First-principles data

A two-dimensional crystal of IPW [P6<sub>3</sub>mc] (1L nanosheet) was studied in PBE+D3(BJ), where its WF equals 3.0 eV.
The (110) face of hafnium zirconium nitride HfZrN<sub>2</sub> [P4/mmm] (t<sub>film</sub> = 6.8 Å) was studied in rVV10, where its WF equals 2.8 eV.
Within GGA-PBEsol, the (001) face of Zr-Ag compound Zr<sub>2</sub>Ag [I4/mmm] (t<sub>film</sub> = 11.9 Å) is found to have a WF of 3.9 eV.
Within GGA-PBEsol, the (11-20) surface of IrCu [P-6m2] (5.3 Å film) is found to have a WF of 5.2 eV.
Within r2SCAN+rVV10, a bismuth substitutional on titanium (Bi<sub>Ti</sub>) in a sheet of titanium diselenide (doped with 25% bismuth) is found to have a WF of 5.8 eV.
The (010) surface of orthorhombic PtSi [Pnma] (7.2 Å film) was studied in GGA-PBE, where its WF equals 4.9 eV. When PtSi (Pnma) is measured, the work function is 4.97 eV.
Within LDA, the (110) face of β′-CuZn (t<sub>film</sub> = 8.4 Å) is found to have a WF of 4.8 eV.
Within GGA-PBEsol, the (110) face of tantalum niobium selenide TaNbSe<sub>8</sub> [P422] (t<sub>film</sub> = 12.5 Å) is found to have a WF of 4.0 eV.
The (100) face of Ca-Mn-Sn compound CaMnSn [P4/nmm] (t<sub>film</sub> = 8.9 Å) was studied in r²SCAN (remark: not the ground state), where its WF equals 3.3 eV.
Within GGA-PBE, the (100) face of Nb-V compound NbV [Cmmm] (t<sub>film</sub> = 6.4 Å) is found to have a WF of 3.6 eV.
A (010)-oriented film of GeSiTh<sub>2</sub> (with a thickness of about 12 Å, orientation given in the ordered crystal's own axes) was studied in GGA-PBEsol, where its WF equals 3.4 eV.
Within GGA-PBEsol, the (10-10) face of NiAs-type vanadium phosphide (t<sub>film</sub> = 13.6 Å) is found to have a WF of 4.8 eV.
Within GGA-PBE, an aluminum substitutional on germanium (Al<sub>Ge</sub>) in a sheet of germanium diselenide (doped with 8.33% aluminum) is found to have a WF of 5.0 eV.
Within revPBE, the (010) face of AsNbPTa [Imm2] (t<sub>film</sub> = 5.1 Å) is found to have a WF of 4.4 eV.
Within GGA-PBE, the (11-20) face of B<sub>2</sub>PSb [P3m1] (t<sub>film</sub> = 5.2 Å) is found to have a WF of 5.4 eV.
The (100) face of niobium molybdenum arsenide NbMoAs<sub>2</sub> [Imm2] (t<sub>film</sub> = 8.3 Å) was studied in GGA-PBE, where its WF equals 4.3 eV.
The (100) face of Ru-Pb compound RuPb<sub>2</sub> [P4<sub>2</sub>/mnm] (t<sub>film</sub> = 13.5 Å) was studied in PW91, where its WF equals 3.9 eV.
rhombohedral MgCuO₃(0001) surface [R3̄] (4.6 Å film) was studied in r²SCAN (remark: doubtful), where its WF equals 4.5 eV.
Within GGA-PBEsol, the (11-20) surface of CoAuTl2Al2 [R-3m] (8.4 Å film) is found to have a WF of 4.1 eV.
The (110) face of Nb-Mo compound NbMo [I4<sub>1</sub>/amd] (t<sub>film</sub> = 6.7 Å) was studied in LDA, where its WF equals 4.8 eV.
Within optB88-vdW, the (110) face of Al-Ru compound Al<sub>2</sub>Ru [Fm-3m] (t<sub>film</sub> = 10.2 Å) is found to have a WF of 4.7 eV.
Within LDA, a (001)-oriented film of nickel monosilicide (roughly 11 Å in thickness, outermost Si sites occupied by Ge) is found to have a WF of 4.7 eV.
Within r²SCAN, Sc substituting for V in a sheet of V2CO2 (1 in 8) (remark: doubtful) is found to have a WF of 5.5 eV.
Within GGA-PBEsol, the (001) face of cubic palladium diselenide (t<sub>film</sub> = 12.5 Å) is found to have a WF of 4.9 eV. In experiments on PdSe2 (puckered pentagonal layered, Pbca), the work function is 4.88 eV (film, 20 layers, Kelvin probe force microscopy).